DFT results

[DFT-PBE] TiC (space group P63/mmc), N substituting for C, 1 in 16: lattice constant a = 3.606 Å, lattice constant c = 4.282 Å, mean distance from the doped site to its 5 nearest neighbours = 2.096 Å, change in volume per atom = -0.580 %
[HSE06@PBE] InGa2AlO6 (space group R3), neutral In-on-Al antisite, 40-atom cell: computed widest gap near the Fermi level = 4.252 eV, computed gap between filled and empty levels = 4.252 eV
[DFT-PBEsol] monoclinic TaVO₅ (space group No. 11), (010) slab, d_slab = 5.6 Å: ionization energy = 6.9 eV
[DFT-r2SCAN] rhombohedral ordered Hf₀.₅Zr₀.₅C (space group No. 166), Mo substitutional on Zr, biaxially strained by +1% in the (0001) plane ({111} in cubic notation), substituted fraction 1/8: density of states within about 0.4 eV of the Fermi level = 0.189 states/eV per atom
[DFT-PBEsol] rocksalt calcium monoselenide (space group No. 225): bulk modulus = 52 GPa; vs experimental value: bulk modulus = 51 GPa (equation of state)
[DFT-PBE] carbon, substitutional P in a sheet, 3.12% P substitution: electron affinity = 4.2 eV
[DFT (LDA)] orthorhombic Mg₅ZnO₆ (space group No. 65), (010) slab, d_slab = 12.7 Å (remark: doubtful: it includes the strain energy of another functional's geometry): surface energy = 1.3 J/m2
[rev-vdW-DF2] MoSn2S6 (space group C2/m), sheet, 1 layer: cleavage energy = 0.3 J/m2